rhombohedral AgBiNH (R3m) | vdW-DF | volume 18 Å³ per atom
monoclinic SnGe$_3$Te$_4$ (C2/m) | DFT (PBEsol) | volume 27 Å³ per atom
triclinic SbTiNbO$_6$ (P-1), -1% biaxial strain in the (001) plane | DFT (PBEsol) | volume 12 Å³ per atom
hexagonal BaCl$_2$ (P-62m), -1% uniaxial strain along [11-20] | DFT (PBEsol) | volume 28 Å³ per atom [experimental value: unstrained BaCl2 (Fm-3m): volume 32.95 Å³/atom (diffraction)]
CsBiF6 (R-3) | PET-OMAD-S (machine-learned potential) | volume 20 Å³ per atom [experimental value: volume 18.78 Å³/atom (diffraction)]
trigonal Cu$_2$InGaO$_4$ (P-3m1) | DFT (PBEsol) | volume 12 Å³ per atom
rhombohedral Al$_4$C$_2$Ge (R3m), at 6 GPa | LAK | volume 14 Å³ per atom
monoclinic FePdAs$_2$Se$_2$ (P2$_1$), at 7.5 GPa | DFT (PBEsol) | volume 16 Å³ per atom
hexagonal RbPb$_2$PBr$_2$ (P-6m2) | RPBE | volume 36 Å³ per atom
hexagonal PbCaO$_2$ (P-6m2) | DFT (PBEsol) | volume 15 Å³ per atom
orthorhombic NaNiVO$_4$ (Cmcm) | PBE+U | volume 12 Å³ per atom
delta-TiN | TPSS | volume 10 Å³ per atom [experimental value: volume 9.49 Å³/atom (diffraction)]
hexagonal ZnSiN$_2$ (P-6m2), at 3 GPa | DFT (LDA) | volume 11 Å³ per atom
cubic GeTe (Fm-3m) | DFT (PBE) | volume 27 Å³ per atom [experimental value: volume 26.81 Å³/atom (diffraction)]
wurtzite AlN (P63mc), +1.6% uniaxial strain along [11-20] | DFT (PBEsol) | volume 11 Å³ per atom [experimental value: unstrained AlN (P63mc): volume 10.43 Å³/atom (diffraction)]
spinel MgIn$_2$O$_4$ | MACE-MPA-0 (machine-learned potential) | volume 13 Å³ per atom
Co2AgAl (P-6m2) | EAM (force field) | volume 14 Å³ per atom
YNi2Si2 (I4/mmm), +0.75% biaxial strain in the (001) plane | MACE-MPA-0 (machine-learned potential) | volume 15 Å³ per atom [experimental value: unstrained YNi2Si2 (I4/mmm): volume 14.97 Å³/atom (diffraction)]
tetragonal BaPbHf$_2$O$_6$ (P4/mmm) | DFT (LDA) | volume 14 Å³ per atom
wurtzite CdSe (P6$_3$mc) | PET-OMAD-S (machine-learned potential) | volume 28 Å³ per atom [experimental value: volume 28.05 Å³/atom (diffraction)]
rhombohedral Lu$_3$InGaN$_5$ (R3m) | r2SCAN+rVV10 | volume 12 Å³ per atom
tetragonal Sr$_2$HfTaO$_6$ (I4/m) | DFT (r2SCAN) | volume 13 Å³ per atom
trigonal TiS$_2$ (P-3m1) | DFT (LDA) | volume 17 Å³ per atom [experimental value: volume 19.14 Å³/atom (diffraction)]
TaWN2 (P3m1), -1% uniaxial strain along [0001] | DFT (r2SCAN) | volume 12 Å³ per atom